Simulation summary

DFT-r2SCAN run on MgPdF4 in Cmmm, #65 finished: atomic volume = 12 Å3/atom
MACE-MPA-0 (machine-learned potential) run on TaFe2Pt in I-4m2, #119 finished: atomic volume = 14 Å3/atom
DFT-PBEsol run on Ag2CdSnTeS2Se in Cm, #8 finished: atomic volume = 27 Å3/atom
vdW-DF2 run on black P in Cmce, #64 finished: atomic volume = 23 Å3/atom; vs experimental value: volume 19.03 Å³/atom (293 K, diffraction)
DFT-PBEsol run on RhBi2 in P-1 finished: atomic volume = 25 Å3/atom; vs experimental value: RhBi2 (P21/c): volume 24.14 Å³/atom (diffraction)
DFT-PBEsol run on ZrTaSi2C4 in P1, #1 finished: atomic volume = 12 Å3/atom
SevenNet-0 (machine-learned potential) run on TiVFeCo in F-43m finished: atomic volume = 13 Å3/atom
DFT (LDA) run on Hf4PdPtNi2Si4 in Pm, #6 finished: atomic volume = 17 Å3/atom
DFT-HSE06 run on ZnWO4 in I41/a finished: atomic volume = 12 Å3/atom; vs experimental value: ZnWO4 (P2/c): volume 11.03 Å³/atom (diffraction)
DFT-PBEsol run on LaLu2NbO7 in Cmcm finished: atomic volume = 13 Å3/atom
DFT-r2SCAN run on MgZn2-type GdOs2 finished: atomic volume = 18 Å3/atom; vs experimental value: volume 18.05 Å³/atom (diffraction)
PET-MAD-S 1.6 (machine-learned potential) run on Hg4PoTe3 in Pm-3m, #221 finished: atomic volume = 29 Å3/atom
DFT-r2SCAN run on Ag2CdSiS2Te2 in Fmm2 finished: atomic volume = 27 Å3/atom
rSCAN run on Ca9TeSe2C9 in P-62m, #189 finished: atomic volume = 19 Å3/atom
SevenNet-l3i5 (machine-learned potential) run on Pd5Au4Bi in P4/mmm, #123 finished: atomic volume = 18 Å3/atom
DFT-r2SCAN run on Tl2LiAgI2Cl2 in Pmm2 finished: atomic volume = 32 Å3/atom